DFT results

| compound | symmetry | case | experiment | method | V/N [A^3/atom] |
|---|---|---|---|---|---|
| C5FeO5 | C2/c | under an applied pressure of 0.5 GPa | C5FeO5 (C2/c) at ambient pressure: volume = 16.01 Å³/atom (diffraction) | rVV10 | 14.6 |